compound; symmetry; case; expt.; functional; remark; result
dilithium peroxide; P4₂/mnm; at p = 20 GPa; LiO (P63/mmc) at ambient pressure: optical gap = 3.0 eV (powder, 295 K, UV/Vis diffuse reflectance); HSE06 hybrid DFT; -; theoretical direct band gap 5.925 eV
Ta₂CrTiMn₂; C2/m; lattice parameters set to Ta₂CrMn₂Co values; -; PBEsol+DMFT; -; theoretical E_gap 0.00 eV
ScNi4Ga; Cmmm; -; -; r2SCAN meta-GGA; -; ρ(300 K) 15.1 micro-ohm cm
KRbAl2Se4; Pm; on the lattice of KRbAl2S4; -; r2SCAN meta-GGA; without LO-TO splitting; ω_max(Γ) 482 cm⁻¹